Computed values

ordered Mg₀.₂Cd₀.₈Ag (P4/mmm, tetragonal), -3% (110) biaxial strain, out-of-plane dimension fixed by GGA-PBE → calculated band gap 0.0 eV
TaWS₄ (P6̄m2, hexagonal), -0.8% uniaxial strain parallel to [112̄0] by optB88-vdW → volume 19 Å³ per atom
tin (P6₃/mmc, hexagonal) by r2SCAN meta-GGA → elastic constant C44 21.63 GPa, Poisson's ratio (Hill average) 0.256, Vickers hardness (empirical estimate) 3.843 GPa, longitudinal speed of sound in a polycrystal 3.730 km/s, transverse speed of sound in a polycrystal 2.136 km/s, elastic Debye temperature 215.3 K; vs measured: Sn (I41/amd): Poisson's ratio = 0.36, longitudinal speed of sound = 3.32 km/s (298 K), transverse speed of sound = 1670 m/s (298 K, rolled); Sn (phase not stated): microindentation hardness = 7.1 kgf/mm² (projected-area hardness from both Knoop diagonals, 0.98 N load, high-purity metal, Knoop indenter), Debye temperature = 195 K (calorimetric, low-temperature limit)
Rb₂PdF₆ (Fm3̄m, cubic) by GGA-PBEsol → lowest optical phonon at the zone centre (negative if imaginary) 56.23 cm⁻¹, mean electronic relative permittivity 2.340, long-wavelength refractive index (mean over directions) 1.530, birefringence (extraordinary less ordinary index) 0.000
Hf₂VN₃ (P3̄m1, trigonal), (112̄0) biaxial strain, ε = -2.4% by r2SCAN meta-GGA → lattice constant a 3.109 Å, lattice constant c 14.55 Å, density 11.99 g/cm³, mean distance to the nearest neighbour 2.130 Å, shortest distance from V to its first shell of neighbours 2.027 Å, longest distance from V to its first shell of neighbours 2.280 Å
MnSi (P63/mmc) by GGA-PBEsol (remark: doubtful: it includes the strain energy of another functional's geometry) → formation energy 0.3 eV per atom; vs measured: MnSi (P213): formation enthalpy = -58.62 kJ/mol
CaBaHf₂O₆ (P4/mmm, tetragonal) by r2SCAN meta-GGA (remark: doubtful) → hole mass (harmonic mean over directions) 1.257 m_e
YLuRu₆C₄ (P6/mmm, hexagonal), (0001) biaxial strain, ε = +2.25% by r2SCAN meta-GGA → volume 13 Å³ per atom
NbWMo₂S₈ (Pmm2, orthorhombic) by rev-vdW-DF2 → density of states within about 0.4 eV of the Fermi level 0.244 states/eV per atom
8H-ZnS (P63mc), -2% biaxial strain in the (0001) plane by Stillinger-Weber (force field) → energy relative to the unstrained cell 6.538 meV/atom, mean in-plane stress, positive in tension -3.067 GPa
nickel monoaluminide (Pmmn, orthorhombic) by PET-OMat-S (machine-learned potential) → formation energy -0.5 eV per atom; vs measured: NiAl (B2, Pm-3m): formation enthalpy = -120 kJ/mol
CoNi₃Sn₈ (P4/mmm, tetragonal) by SevenNet-l3i5 (machine-learned potential) → elastic constant C44 13.80 GPa
PtAgCuAl (Pmmm, orthorhombic) by PET-MAD-S 1.6 (machine-learned potential) → shear modulus (Hill average) 54.58 GPa, Young's modulus (Hill average) 145.4 GPa
GeSi15 (P3m1), +1.2% shear strain between [0001] and [11-20] by GGA-PBEsol → energy relative to the unstrained cell 0.424 meV/atom, shear stress 0.560 GPa
Sr₂VSi₂O₈ (P4bm, tetragonal) by r2SCAN meta-GGA → magnetic moment 0.1 μB per atom
Al4PAsSb2 (P3m1) by GGA-PBEsol → elastic constant C33 131.6 GPa, elastic constant C44 25.75 GPa, Poisson's ratio (Hill average) 0.281, Vickers hardness (empirical estimate) 4.909 GPa, longitudinal speed of sound in a polycrystal 5.333 km/s, transverse speed of sound in a polycrystal 2.945 km/s